Calculated properties

We ran r2SCAN meta-GGA on Zr4Fe2Pt2SbAs3 (C2, monoclinic) and found that its volume is 18.6 Å3/atom.
In experiments on LuVO4 (I41/amd), the volume is 12.80 Å³/atom (298 K, diffraction). When zircon LuVO4 is calculated with WC, the volume is 12.7 Å3/atom.
When Ti4Ni5Ag3Al4 (P-43m, cubic) is calculated with HSE06 hybrid DFT, the volume is 14.0 Å3/atom.
When PdNiSn (P21/m, monoclinic) is calculated with r2SCAN meta-GGA, the volume is 15.6 Å3/atom.
In the lab, HGaO2 (Pnma) shows a volume of 8.21 Å³/atom (303 K, diffraction). We ran DFT (PBEsol) on α-HGaO2 (Pnma) and found that its volume is 8.2 Å3/atom.
When BiAs3 (R-3m, rhombohedral) is calculated with r2SCAN meta-GGA (remark: doubtful: it relaxed to a cell whose proportions differ from the given one's by over 8%), the volume is 27.3 Å3/atom.
When Ca2AgAu3Ge2S4Se4 (P2) is calculated with DFT (PBEsol) (remark: doubtful: it relaxed to a cell whose proportions differ from the given one's by over 8%), the volume is 23.9 Å3/atom.
When Zr3NiCu2Al3 (P-62m, hexagonal) is calculated with SevenNet-l3i5 (machine-learned potential), the volume is 16.6 Å3/atom.
We ran r2SCAN meta-GGA on SrCu3 (R-3m, rhombohedral) and found that its volume is 19.8 Å3/atom.
We ran rMS-RPBEl on Zn2Sn2P2BiSb (P1) and found that its volume is 27.8 Å3/atom.
When Ba3Mg2 (P4/mmm, tetragonal) is calculated with r2SCAN meta-GGA, the volume is 47.0 Å3/atom.
We ran MEAM (force field) on Mn2Fe10CoNi (Amm2, orthorhombic) and found that its volume is 11.8 Å3/atom.
We ran r2SCAN meta-GGA on K2ThAu2Te4 (C2/m, monoclinic) and found that its volume is 34.5 Å3/atom.
When InSbTe3 (Cm, monoclinic) is calculated with HSE06+D3(BJ), the volume is 30.1 Å3/atom.
We ran PET-MAD-S 1.6 (machine-learned potential) on Li2CuAs (Cmcm, orthorhombic) and found that its volume is 15.7 Å3/atom.
In experiments on PdSeO3 (P21/m), the volume is 15.14 Å³/atom (193 K, diffraction). We ran rVV10 on PdSeO3 (C2/m, monoclinic) and found that its volume is 15.3 Å3/atom.
When Ca4Al2N (I41/amd, tetragonal) is calculated with DFT (PBEsol), the volume is 23.3 Å3/atom.
We ran EAM (force field) on Pt3Al (Pm-3m) and found that its volume is 15.0 Å3/atom.
When La2AsN (P4/mmm, tetragonal) is calculated with DFT (PBEsol), the volume is 23.8 Å3/atom.
When Sc2Fe2CSn2 (C2/m, monoclinic) is calculated with r2SCAN meta-GGA, the volume is 17.2 Å3/atom.
When InAl5As6 (C2, monoclinic) is calculated with r2SCAN meta-GGA, the volume is 23.7 Å3/atom.
When YZn4Ga2 (Cmmm) is calculated with DFT (PBEsol), the volume is 16.6 Å3/atom.
We ran rigid-ion Morse (force field) on BaSr3Sn2O8 (Cm, monoclinic) (remark: doubtful) and found that its volume is 15.4 Å3/atom.
We ran HSE06+D3 on In2AlGa5Te4S4 (Cm, monoclinic) and found that its volume is 27.3 Å3/atom.
When Ga2BP3 (Cm) is calculated with PET-OMat-S (machine-learned potential), the volume is 17.4 Å3/atom.
We ran r2SCAN meta-GGA on Y5SbBi4 (I4/m, tetragonal) and found that its volume is 31.2 Å3/atom.
When Au2CuIn (I4/mmm, tetragonal) is calculated with PET-OMAD-S (machine-learned potential), the volume is 16.6 Å3/atom.
We ran HISS on Ir4In3Sn3 (P2/m) and found that its volume is 19.0 Å3/atom.
We ran rSCAN on Al2SiGeO6 (P31m, trigonal) and found that its volume is 11.3 Å3/atom.
When Mg2ZrTi (P4mm) is calculated with PET-OMAD-S (machine-learned potential), the volume is 20.7 Å3/atom.
When GdMn2Si2 (I4/mmm, tetragonal) is calculated with SevenNet-0 (machine-learned potential), the volume is 15.9 Å3/atom.
When Co5PdCu2O2 (I4/mmm, tetragonal) is calculated with r2SCAN meta-GGA, the volume is 11.7 Å3/atom.